NiCo8Rh15S32 [R-3m]
functional: r²SCAN
volume: 17 A^3/atom

Zn2TeO5 [C2/c]
functional: HSE
volume: 11 A^3/atom

barium digermanide [Pnma, #62]
functional: r2SCAN+rVV10
volume: 30 A^3/atom
experiment: BaGe2 (I41/amd): volume 27.93 Å³/atom (diffraction)

K2(BF4)F2 [Cm]
functional: r2SCAN+rVV10
volume: 14 A^3/atom

ErCoC2 (erbium cobalt carbide) [Amm2, #38]
functional: r²SCAN
volume: 12 A^3/atom

Bi5CuS8 (bismuth copper sulfide) [C2/m, #12]
functional: r2SCAN+rVV10
volume: 24 A^3/atom

Bi3OSe3 [P63/m, #176]
functional: r2SCAN+rVV10
volume: 28 A^3/atom

alpha-zinc pyrovanadate
functional: r²SCAN
volume: 13 A^3/atom
experiment: Zn2V2O7 (C2/m): volume 12.71 Å³/atom (diffraction)

GeSi7 [P-43m, #215]
functional: r2SCAN+rVV10
volume: 20 A^3/atom

Y2TiN (yttrium titanium nitride) [Immm, #71]
functional: r2SCAN+rVV10
volume: 21 A^3/atom

Tc7Fe3 intermetallic [P21, #4]
functional: r²SCAN
volume: 14 A^3/atom

IrAl3 intermetallic [P63/mmc, #194]
functional: r²SCAN
volume: 15 A^3/atom

SnTe3O8 [Ia-3]
functional: r²SCAN
volume: 15 A^3/atom
experiment: volume 14.42 Å³/atom (diffraction)

Hf6Ir7Al16 intermetallic [Fm-3m, #225]
functional: r²SCAN
volume: 16 A^3/atom

Ga7Rh8RuF48 (gallium rhodium ruthenium fluoride) [R-3, #148]
functional: r2SCAN0
volume: 12 A^3/atom

fcc palladium, spin-restricted
functional: r2SCAN+rVV10
volume: 15 A^3/atom
experiment: Pd (Fm-3m): volume 14.75 Å³/atom (diffraction)

Ba4In6O13 (barium indium oxide) [Iba2, #45]
functional: r2SCANh
volume: 16 A^3/atom
experiment: volume 15.51 Å³/atom (diffraction)

NdNi2Si2 [I4/mmm]
functional: r²SCAN
volume: 16 A^3/atom
experiment: volume 15.53 Å³/atom (diffraction)

AgP15 (silver phosphide) [P-1, #2]
functional: r2SCAN+rVV10
volume: 20 A^3/atom

CuMg15Si8O32 [C2/m]
functional: r2SCAN0
volume: 9 A^3/atom

Sm3Bi5O12 (samarium bismuth oxide) [P1, #1]
functional: HSE
volume: 17 A^3/atom

spinel manganese chromite
functional: HSE
volume: 11 A^3/atom
experiment: volume 10.72 Å³/atom (diffraction)

HfSi2O6 [C2/c, #15]
functional: r²SCAN
volume: 13 A^3/atom

Tb2Ir5P2 (terbium iridium phosphide) [P4/mmm, #123]
functional: r²SCAN
volume: 16 A^3/atom